[r2SCAN] TaNi2P2, (11-20)-oriented film, about 15 Å thick (on the ordered crystal's own axes), with Ru for the outermost Ni: work function = 4.62 eV
[HSE06] SrNiF4, (010) film, about 7 Å thick (on the ordered crystal's own axes), with Cl for the outermost F: calculated E_g = 4.84 eV
[PBEsol] V2MoMn in #225: N(E) within ~0.2 eV of E_F = 0.598 states/eV per atom, average Fermi velocity = 4.991 10⁵ m/s, Hill-averaged shear modulus G_H = 109.4 GPa, polycrystalline Young's modulus (Hill) = 286.2 GPa, elastic stiffness coefficient c11 = 461.6 GPa, elastic stiffness coefficient c12 = 142.5 GPa
[N12] Ni6AgCu in #2: N(E) within ~0.4 eV of E_F = 1.388 states/eV per atom, near-E_F spin polarization = -47.10 %, highest spin magnetic moment among all atomic sites = 0.463 μ_B
[LDA] BaCu2Si in #59, Si_i (q = 0), 32-atom cell: N(E) within ~0.4 eV of E_F = 0.461 states/eV per atom
[PBEsol] FePd5Cu6 (001) surface in #71, 5.7 Å film: N(E) within ~0.2 eV of E_F = 0.723 states/eV per atom, near-E_F spin polarization = -39.89 %, highest spin magnetic moment among all atomic sites = 3.169 μ_B
[HSE06+D3(BJ)] Hf2ZrS4Se2 in P-3m1, neutral Zr interstitial, 36-atom cell (remark: doubtful): total spin magnetic moment of the cell = 0.500 μ_B, highest spin magnetic moment among all atomic sites = 0.065 μ_B
[mBEEF] V2AlC in R3m (remark: doubtful: it includes the strain energy of another functional's geometry): E_f = -0.54 eV per atom; vs experiment: V2AlC (P63/mmc): formation enthalpy -188 kJ/mol (give or take 0.037, at 298 K, from a reaction's equilibrium temperature)
[r2SCAN] Ti3MoCo2Si3 in #38: unit cell dimension a = 3.446 Å, b-axis length = 10.77 Å, length of lattice vector c = 6.540 Å, volumetric mass density = 6.046 g cm⁻³, mean distance to the closest neighbouring atom = 2.410 Å, minimum atomic pair distance r_min = 2.278 Å
[TASK] BaLa2Co (10-10) surface in #164, 10.5 Å film: N(E) within ~0.2 eV of E_F = 0.975 states/eV per atom
[rVV10] MoVS2Se2 in Pm, neutral Se vacancy (site 1 of 4), 24-atom cell, from the pure elements: E_form = 1.62 eV
[BEEF-vdW] Ag6Cu5Al in #38, B_i (q = 0), 36-atom cell, from the pure elements (remark: doubtful: it includes the strain energy of another functional's geometry): E_form = 1.79 eV
[HSE06] Nb5Te in #65: calculated E_g = 0.00 eV
[HISS] zinc telluride in #166, atomically thin sheet, 2 layers: calculated E_g = 2.16 eV; vs experiment: bulk ZnTe (cubic, F-43m): band gap 2.28 eV (300 K, direct)
[HSE06] Cs8Ag3AuBi4 in #12: calculated E_g = 1.34 eV
[GAM] NbNi2Sn (110) surface in #225, 10.8 Å film: calculated E_g = 0.00 eV; vs experiment: bulk NbNi2Sn (Fm-3m): band gap 0 eV (a metal, no gap)